Calculated properties

crystal	symmetry	case	experiment	theory	result
NiV₅	P2/m, No. 10	-	-	r2SCAN	lattice constant a 2.996 angstrom; lattice parameter b 4.183 angstrom; c-axis lattice parameter 6.263 angstrom; mass density 6.828 g/cm^3; average distance from each atom to its closest neighbor 2.505 angstrom; ∠(a, c) of the conventional cell 103.8 degrees
B₂PtRh	I4̄m2, No. 119	external pressure of 4.5 GPa	-	r2SCAN	lattice constant a 3.767 angstrom; c-axis lattice parameter 7.364 angstrom; mass density 10.16 g/cm^3; average distance from each atom to its closest neighbor 1.915 angstrom
AgAu	Pmmn, No. 59	-	-	PBEsol	lattice constant a 2.846 angstrom; lattice parameter b 4.746 angstrom; c-axis lattice parameter 4.985 angstrom; mass density 15.04 g/cm^3; average distance from each atom to its closest neighbor 2.846 angstrom
Hg₃MgSSe₂Te	Cm, No. 8	(100) biaxial strain, ε = -2.4%	-	r2SCAN	lattice constant a 8.786 angstrom; lattice parameter b 8.499 angstrom; c-axis lattice parameter 7.335 angstrom; mass density 6.898 g/cm^3; average distance from each atom to its closest neighbor 2.552 angstrom; distance from tellurium to the closest atom in its first coordination shell 2.778 angstrom
AsCaMg₂P	P3m1, No. 156	-	-	r2SCAN	lattice constant a 4.287 angstrom; c-axis lattice parameter 7.037 angstrom; mass density 2.885 g/cm^3; average distance from each atom to its closest neighbor 2.689 angstrom
Ba2V2O7	C2/m	-	-	r2SCAN	lattice constant a 8.005 angstrom; lattice parameter b 10.13 angstrom; c-axis lattice parameter 5.052 angstrom; mass density 4.019 g/cm^3; average distance from each atom to its closest neighbor 1.874 angstrom; ∠(a, c) of the conventional cell 99.84 degrees
IrNb₃Pt₂	P4/mmm, No. 123	-	-	r2SCAN	lattice constant a 2.824 angstrom; c-axis lattice parameter 12.10 angstrom; mass density 14.83 g/cm^3; average distance from each atom to its closest neighbor 2.802 angstrom
FGeSr	R3̄m, No. 166	-	-	r2SCAN	lattice constant a 4.085 angstrom; c-axis lattice parameter 25.96 angstrom; mass density 4.760 g/cm^3; average distance from each atom to its closest neighbor 2.518 angstrom
O₄SiZn₂-V	Imma, No. 74	-	a = 5.74, b = 11.507, c = 8.396 Å (diffraction, on the paper's own axes), density 5.34 g/cm³ (beta (modified spinel))	r2SCAN	lattice constant a 5.736 angstrom; lattice parameter b 11.50 angstrom; c-axis lattice parameter 8.389 angstrom; mass density 5.350 g/cm^3; average distance from each atom to its closest neighbor 1.789 angstrom
GeSSnTe	Pm, No. 6	(100) biaxial strain, ε = -1%	-	PBEsol	lattice constant a 4.590 angstrom; lattice parameter b 4.025 angstrom; c-axis lattice parameter 5.789 angstrom; mass density 5.452 g/cm^3; average distance from each atom to its closest neighbor 2.673 angstrom; distance from tin to the closest atom in its first coordination shell 2.729 angstrom
Pt₅S₃Se₅Te₂	P3m1, No. 156	(0001) biaxial strain, ε = -3%	-	r2SCAN+D3(BJ)	lattice constant a 3.619 angstrom; c-axis lattice parameter 27.93 angstrom; mass density 9.022 g/cm^3; average distance from each atom to its closest neighbor 2.481 angstrom; distance from platinum to the closest atom in its first coordination shell 2.413 angstrom; longest Pt bond length in the first coordination shell 2.618 angstrom
CuGaSeTe	I2₁2₁2₁, No. 24	(100) biaxial strain, ε = +2.4%	-	r2SCAN	lattice constant a 5.662 angstrom; lattice parameter b 5.985 angstrom; c-axis lattice parameter 11.82 angstrom; mass density 5.637 g/cm^3; average distance from each atom to its closest neighbor 2.494 angstrom; distance from gallium to the closest atom in its first coordination shell 2.486 angstrom
AgZn2BO4	I-42m	-	-	r2SCAN	lattice constant a 4.756 angstrom; c-axis lattice parameter 7.341 angstrom; mass density 6.269 g/cm^3; average distance from each atom to its closest neighbor 1.719 angstrom
Ir₂RuW	Ama2, No. 40	-	-	r2SCAN	lattice constant a 4.374 angstrom; lattice parameter b 9.493 angstrom; c-axis lattice parameter 5.502 angstrom; mass density 19.46 g/cm^3; average distance from each atom to its closest neighbor 2.694 angstrom
GaH₄Rb	F4̄3m, No. 216	(111) biaxial strain, ε = -0.5%	-	r2SCAN	lattice constant a 7.534 angstrom; mass density 2.474 g/cm^3; average distance from each atom to its closest neighbor 1.839 angstrom; distance from rubidium to the closest atom in its first coordination shell 3.126 angstrom; longest Rb bond length in the first coordination shell 3.139 angstrom; (111) out-of-plane strain 0.374 %
CaGaPt₂Sr	Imm2, No. 44	(010) biaxial strain, ε = -1.5%	-	r2SCAN	lattice constant a 4.181 angstrom; lattice parameter b 5.772 angstrom; c-axis lattice parameter 9.105 angstrom; mass density 8.881 g/cm^3; average distance from each atom to its closest neighbor 2.766 angstrom; distance from calcium to the closest atom in its first coordination shell 3.077 angstrom